[mBJ] Mg2SSe (space group P3m1, no. 156), at a pressure of 4 GPa (remark: doubtful): harmonic mean of the directional hole effective masses = 0.850 m0
[optB88-vdW] SnGe (space group F-43m, no. 216), +1.5% shear deformation between [110] and [001]: density of states N(E) averaged over approximately EF ± 0.2 eV = 0.068 states/eV per atom, ΔE vs. the undeformed cell = 0.611 meV/atom, shear stress σs = 0.451 GPa
[rev-vdW-DF2] NbWTe4 (space group P-6m2, no. 187), uniaxial strain ∥ [1-100]: -0.5%: strain averaged over the two transverse directions = 0.131 %
[PET-MAD-S 1.6 (machine-learned potential)] InAsAl2P4 (space group P3m1, no. 156): B0 = 70 GPa
[DFT-r2SCAN] InScO3 (space group P3m1, no. 156), (11-20) biaxial strain, ε∥ = +2.4%, ε⊥ = 0: conduction-band effective mass = 0.34 m0
[SCAN] PbZnTe2 (space group P-4m2, no. 115): conduction-band effective mass = 0.23 m0
[DFT-PBEsol] InCu (space group Pm-3m, no. 221): average volume per atom = 16.8 A^3/atom
[PET-OMAD-S (machine-learned potential)] Sr2BN2Cl (space group R-3m): elastic modulus C44 = 7.91 GPa, νH = 0.360, isotropic aggregate VP = 4.503 km/s, aggregate shear-wave velocity VS = 2.103 km/s, θD from the mean sound velocity = 259.0 K
[PBE+D3(BJ)] 3R-MoSSe (space group R3m, no. 160): formation enthalpy = -0.84 eV/atom
[PET-OMat-S (machine-learned potential)] Ta2NbC3 (space group Immm, no. 71): average volume per atom = 11.3 A^3/atom
[PET-OMat-S (machine-learned potential)] Pt3Ni3P2 (space group P-4m2): average volume per atom = 13.2 A^3/atom
[DFT-PBEsol] Sn3Si5 (space group P-43m, no. 215): formation enthalpy = 0.13 eV/atom
[rev-vdW-DF2] CaAl2HfO6 (space group P4/mmm, no. 123): calculated smallest direct gap = 2.965 eV
[SevenNet-0 (machine-learned potential)] GeHf2N4 (space group Pm, no. 6): formation enthalpy = -1.04 eV/atom
[PET-OMAD-S (machine-learned potential)] face-centered cubic palladium, under biaxial strain of -1% in the (110) plane: average volume per atom = 14.4 A^3/atom [lab value: unstrained Pd (Fm-3m): volume = 14.75 Å³/atom (diffraction)]
[DFT-HSE06] gamma-magnesium orthogermanate: calculated electronic band gap = 5.14 eV [lab value: Mg2GeO4 (spinel, Fd-3m): optical gap = 5.1 eV (film, spectroscopic ellipsometry)]